Computed values

IrZr3 in Pm-3n | r2SCAN meta-GGA | a: 5.405 Å | theoretical density: 9.801 g/cm^3 | average nearest-neighbor distance ⟨dNN⟩: 2.782 Å | average nearest-neighbor distance around Zr (CN = 14): 3.140 Å
trirutile-type Bi2MgO6, phosphorus incorporated on the bismuth sublattice, substitution level 1/8 | r2SCAN meta-GGA | a: 4.841 Å | lattice parameter c: 9.487 Å | ⟨dNN⟩ (dopant site, 6-fold coordination): 1.830 Å | relative change in volume per atom: -2.893 %
Hf4PdGa in P4/mcc | r2SCAN meta-GGA | a: 6.645 Å | lattice parameter c: 5.320 Å
Bi4Ba3Li4 in C2/m | r2SCAN meta-GGA | a: 9.370 Å | b: 16.82 Å | lattice parameter c: 5.111 Å
zinc-blende indium(III) phosphide in F-43m, lutetium incorporated on the indium sublattice, substitution level 1/16 | DFT (PBEsol) | a: 5.894 Å | ⟨dNN⟩ (dopant site, 4-fold coordination): 2.620 Å | relative change in volume per atom: 0.828 %
In6GaBi in P4/mmm | r2SCAN meta-GGA | a: 4.848 Å | lattice parameter c: 8.936 Å
CsClF2 in C2/m | r2SCAN meta-GGA | a: 8.544 Å | b: 4.925 Å | lattice parameter c: 5.557 Å | theoretical density: 3.006 g/cm^3 | average nearest-neighbor distance ⟨dNN⟩: 2.151 Å | conventional-cell β: 102.8 °
SnCuBa in P4/nmm | r2SCAN meta-GGA | a: 4.749 Å | lattice parameter c: 7.691 Å
BaYCuSe3 in Cmcm, Cl substituting for Se (4-fold site), 1 in 18 | r2SCAN meta-GGA | a: 4.174 Å | b: 14.09 Å | lattice parameter c: 10.59 Å | ⟨dNN⟩ (dopant site, 4-fold coordination): 2.964 Å | relative change in volume per atom: 0.053 %
rhombohedral perovskite lanthanum gallate, vanadium incorporated on the lanthanum sublattice, substitution level 1/6 | DFT (PBEsol) | a: 5.451 Å | lattice parameter c: 13.41 Å | ⟨dNN⟩ (dopant site, 3-fold coordination): 2.080 Å | relative change in volume per atom: -1.526 %
ordered Pt3Ge1.5Si0.5 in C2/m, gold incorporated on the platinum sublattice (next to 3 Ge, 5 Pt and 2 Si), substitution level 1/18 | r2SCAN meta-GGA | a: 12.40 Å | b: 3.373 Å | lattice parameter c: 7.629 Å | ⟨dNN⟩ (dopant site, 10-fold coordination): 2.771 Å | relative change in volume per atom: 0.784 %
In4AgZr5 in P4/mmm, cadmium incorporated on the indium sublattice (site 1 of 2), substitution level 1/16 | r2SCAN meta-GGA | a: 3.140 Å | lattice parameter c: 21.76 Å | ⟨dNN⟩ (dopant site, 12-fold coordination): 3.136 Å | relative change in volume per atom: -0.114 %
In2SnBr2I2 in C2/m | HSE06 hybrid DFT | a: 16.28 Å | b: 4.426 Å | lattice parameter c: 8.302 Å | theoretical density: 4.614 g/cm^3 | average nearest-neighbor distance ⟨dNN⟩: 3.145 Å | conventional-cell β: 113.6 °
Ca2SiS4 in Fddd, Ag substituting for Ca, 1 in 8 | r2SCAN meta-GGA | a: 7.446 Å | b: 12.00 Å | lattice parameter c: 15.07 Å | relative change in volume per atom: -0.701 %
AuBa8N2 in C2/m, strontium incorporated on the barium sublattice (6-fold site), dopant: Sr, 4.17% | r2SCAN meta-GGA | a: 16.38 Å | b: 9.822 Å | lattice parameter c: 7.451 Å | mean dopant–nearest-neighbour distance: 2.376 Å | relative change in volume per atom: -1.067 %
InBa2O4 in I4/mmm | r2SCAN meta-GGA | a: 4.228 Å | lattice parameter c: 13.27 Å | theoretical density: 6.349 g/cm^3 | average nearest-neighbor distance ⟨dNN⟩: 2.257 Å | minimum atomic pair distance r_min: 2.114 Å
Cu5Rh2 in P-1, zinc incorporated on the copper sublattice (next to 8 Cu and 4 Rh), substitution level 1/20 | r2SCAN meta-GGA | a: 4.449 Å | b: 6.159 Å | lattice parameter c: 6.766 Å | ⟨dNN⟩ (dopant site, 12-fold coordination): 2.598 Å | relative change in volume per atom: 0.440 %
CoFeMn6 in P4/mmm | DFT (PBEsol) (remark: doubtful) | a: 4.925 Å | lattice parameter c: 3.448 Å
L10 RhV | r2SCAN meta-GGA | a: 2.714 Å | lattice parameter c: 3.638 Å | theoretical density: 9.535 g/cm^3 | average nearest-neighbor distance ⟨dNN⟩: 2.644 Å | minimum atomic pair distance r_min: 2.644 Å [measured: a = 2.749, c = 3.595 Å (diffraction)]
InRh2La5 in Fmmm, palladium incorporated on the rhodium sublattice, substitution level 1/8 | DFT (PBEsol) | a: 11.38 Å | b: 11.22 Å | lattice parameter c: 13.96 Å | ⟨dNN⟩ (dopant site, 9-fold coordination): 3.103 Å | relative change in volume per atom: 0.249 %
Pd2Au7 in P-31m | r2SCAN meta-GGA | a: 5.007 Å | lattice parameter c: 7.005 Å
MoTa2 in P4/mmm | r2SCAN meta-GGA | a: 3.235 Å | lattice parameter c: 9.805 Å | theoretical density: 14.82 g/cm^3 | average nearest-neighbor distance ⟨dNN⟩: 2.787 Å | average nearest-neighbor distance around Mo (CN = 8): 2.783 Å
ordered Rb0.8K0.2I in Immm | r2SCAN meta-GGA | a: 5.185 Å | b: 7.348 Å | lattice parameter c: 25.96 Å
clinopyroxene magnesium metagermanate in C2/c, boron incorporated on the germanium sublattice, dopant: B, 12.5% | HSE06 hybrid DFT | a: 9.509 Å | b: 8.965 Å | lattice parameter c: 5.109 Å | ⟨dNN⟩ (dopant site, 4-fold coordination): 1.501 Å | relative change in volume per atom: -2.256 %
diaboleite (H4Pb2CuO4Cl2), sulfur incorporated on the chlorine sublattice (1-fold site), substitution level 1/4 | HSE06 hybrid DFT | a: 5.914 Å | lattice parameter c: 5.432 Å | mean dopant–nearest-neighbour distance: 2.498 Å | relative change in volume per atom: -2.247 %
GaMn3Hf2 in R-3m, zirconium incorporated on the hafnium sublattice, substitution level 1/8 | r2SCAN meta-GGA | a: 4.882 Å | lattice parameter c: 12.51 Å | ⟨dNN⟩ (dopant site, 16-fold coordination): 2.949 Å | relative change in volume per atom: 0.268 %
ordered VTa0.5Nb0.5O4 in Immm | r2SCAN meta-GGA | a: 6.041 Å | b: 6.563 Å | lattice parameter c: 6.683 Å | theoretical density: 6.314 g/cm^3 | average nearest-neighbor distance ⟨dNN⟩: 1.982 Å | minimum atomic pair distance r_min: 1.975 Å
ordered Mg0.375Cd0.625Te in Pm | r2SCAN meta-GGA | a: 7.989 Å | b: 4.618 Å | lattice parameter c: 15.28 Å
Cu3LaO4 in Pm-3n, zinc incorporated on the copper sublattice, substitution level 1/12 | r2SCAN meta-GGA | a: 5.753 Å | ⟨dNN⟩ (dopant site, 4-fold coordination): 2.043 Å | relative change in volume per atom: 0.581 %
AsTe2 in C2/m, chlorine incorporated on the tellurium sublattice (3-fold site), substitution level 1/24 | r2SCAN meta-GGA (remark: doubtful: the cell's symmetry or starting geometry may have kept it from a lower structure) | a: 15.21 Å | b: 4.077 Å | lattice parameter c: 6.200 Å
ZnNi2Mn in Fm-3m | r2SCAN meta-GGA | a: 5.751 Å
niobium subcarbide in Pbcn | r2SCAN meta-GGA | a: 4.959 Å | b: 6.259 Å | lattice parameter c: 5.428 Å